Computed values

Calculations on α-Ta2C with r2SCAN meta-GGA yield a formation energy of -0.73 eV per atom. Experimentally, it has a formation enthalpy of -48.5 kcal/mol (298 K).
With r2SCAN meta-GGA, we obtain for trigonal SrCoO6I [P312, #149] (remark: doubtful: two programs disagree under PBEsol) a computed band gap of 2.21 eV.
Calculations on hexagonal LiIO3 [P63, #173] (+0.8% isotropic strain within the (0001) plane) with r2SCAN meta-GGA yield a volume of 13.5 Å³ per atom. In the lab, unstrained LiIO3 (P63) shows a volume of 13.44 Å³/atom (diffraction).
With DFT (PBEsol), we obtain for rhombohedral ordered Sn0.25Si0.75 [R-3m, #166] (+3% biaxial strain parallel to (0001), zero out-of-plane strain) an energy relative to the unstrained cell of 22.30 meV/atom and a mean in-plane stress, positive in tension of 4.748 GPa.
Calculations on trigonal InAl5AsSb5 [P3m1, #156] (at 3 gigapascals) with HSE06 hybrid DFT yield a volume of 27.8 Å³ per atom.
With SCAN, we obtain for tetragonal Ge2C [I-4m2, #119] a density of states within about 0.2 eV of the Fermi level of 0.031 states/eV per atom.
Calculations on tetragonal Ni2PdIn [P4/mmm, #123] (in the unit cell of Ni2AuIn) with OFR2 yield a net magnetic moment of 0.16 μB per atom.
Calculations on rhombohedral CaHfO3 [R3c, #161] with r2SCAN meta-GGA yield a static dielectric constant of 20.2.
Calculations on trigonal Zr4S3Se2Te3 [P3m1, #156] with r2SCAN+rVV10 yield a volume of 26.4 Å³ per atom.
Calculations on tetragonal CeCoGe3 [I4mm, #107] (+0.5% strain applied along the [100] axis) with HSE06 hybrid DFT yield a density of states within about 0.2 eV of the Fermi level of 0.409 states/eV per atom, an energy relative to the unstrained cell of 0.036 meV/atom and a uniaxial stress, positive in tension of 0.509 GPa.
With PET-MAD-S 1.6 (machine-learned potential), we obtain for cubic ZnTe (-0.5% isotropic strain within the (001) plane) a mean lattice thermal conductivity at 300 K of 30.06 W/(m K), a lattice thermal conductivity across the c axis at 300 K of 30.02 W/(m K), a lattice thermal conductivity along the c axis at 300 K of 30.15 W/(m K) and a mean lattice thermal conductivity at 300 K with a single isotope of each element of 31.65 W/(m K). Experiment gives unstrained ZnTe (F-43m) a thermal conductivity of 18 W/(m K) (300 K). Experiment gives unstrained ZnTe (cubic, F-43m) a thermal conductivity of 18 W/(m K) (300 K).
With r2SCAN meta-GGA, we obtain for orthorhombic V2Al [Cmcm, #63] (at 3 gigapascals) a lattice constant a of 4.228 Å, a lattice constant b of 9.322 Å, a lattice constant c of 4.139 Å, a density of 5.247 g/cm³, a mean distance to the nearest neighbour of 2.543 Å and a shortest distance from V to its first shell of neighbours of 2.525 Å.